At the rev-vdW-DF2 level, FeCo2Si (space group Fm-3m) shows a spin moment per Co atom of 1.34 μB and a spin moment per Fe atom of 2.73 μB. Experiment gives it an ordered moment of 1.2 μB (L2_1 full Heusler, for Co, 300 K, XMCD at L2) and an ordered moment of 2.6 μB (L2_1 full Heusler, for Fe, 300 K, XMCD at L2).

According to HSEsol, Bi2Sr2O5 (space group Pnma) has a formation energy from the elements of -2.01 eV atom⁻¹.

According to r2SCAN, CdI2-type TiCl2 (space group P-3m1) has a formation energy from the elements of -1.80 eV atom⁻¹. Measurements on it find a formation enthalpy of -513.8 kJ/mol (298 K).

At the PBE level, RhAs3 (space group Im-3) shows a formation energy from the elements of -0.44 eV atom⁻¹.

According to G₀W₀@PBE, In2SrO4 (space group Pnma) (r2SCAN-optimized structure) has a calculated energy band gap of 3.53 eV. Experiment gives In2SrO4 (Pnma) a band gap of 3.67 eV (orthorhombic, powder, diffuse reflectance).

According to PBE+U, α-CoI2 (space group P-3m1) has a calculated smallest direct gap of 1.79 eV.

At the PBEsol level, orthorhombic perovskite NbAgO3 (space group Pbcm) shows a cell volume per atom of 12.0 Å3/atom. In the lab, it shows a volume of 12.15 Å³/atom (292 K, diffraction).

At the PBE+D3 level, Pb2NbO8Se2Cl (space group P2_1) (remark: D3 may have made this false) shows a calculated energy band gap of 2.37 eV. As measured, Pb2NbO8Se2Cl (monoclinic) has a band gap of 3.67 eV.

At the LDA level, Pb5Ge3O11 (space group P3) shows a formation energy from the elements of -1.64 eV atom⁻¹.

According to B3LYP, fluorite-type SrCl2 (space group Fm-3m) has an ε_∞ of 2.66. Experiment gives it an electronic permittivity of 2.7 (fluorite, 80 K).

According to r2SCAN0, AsSeI (space group P2_1/c) (geometry: r2SCAN-rVV10) has a calculated energy band gap of 2.88 eV.

According to r2SCAN+D4, AlTa2C MAX phase has a modulus of elasticity in shear (isotropic) of 131 GPa, an isotropic Young's modulus of 325 GPa, a Poisson's ratio (polycrystalline average) of 0.243, a single-crystal elastic constant C11 of 363 GPa, a single-crystal elastic constant C12 of 136 GPa and a single-crystal elastic constant C13 of 136 GPa. As measured, it has a shear modulus of 121 GPa (211 MAX phase), a Young's modulus of 292 GPa (211 MAX phase) and a Poisson's ratio of 0.2 (211 MAX phase).

At the DD-r2SCANH with spin-orbit coupling level, hexagonal La2O2S (r2SCAN-optimized structure) shows a calculated smallest direct gap of 4.99 eV.

At the HSE06 level, rhombohedral TiF3 (space group R-3c) shows a cell volume per atom of 15.3 Å3/atom. In the lab, it shows a volume of 14.53 Å³/atom (diffraction).

According to G₀W₀@r2SCAN, InBiBa2S5 (space group Cmc2_1) (geometry: r2SCAN-rVV10) has a calculated smallest direct gap of 3.08 eV.

At the SCAN level, tetragonal zircon VBiO4 (space group I4_1/amd) shows a lattice parameter a of 7.297 Å and a c lattice constant of 6.434 Å. In experiments on it, a = 7.3, c = 6.457 Å (zircon).